Experiment gives Na2IrO3 (C2/m) an ordered moment of 0.22 μB (for Ir, at a low temperature, by neutron diffraction, on a single crystal). Within BLYP, Na2IrO3 (C2/m) is found to have a μ_spin(Ir) of 0.45 μB.
Measurements on IrLi2O3 (C2/m) find an ordered moment of 0.4 μB (for Ir, 5.9 K, neutron powder diffraction). honeycomb IrLi2O3 was studied in vdW-DF3-opt2, where its μ_spin(Ir) equals 0.50 μB.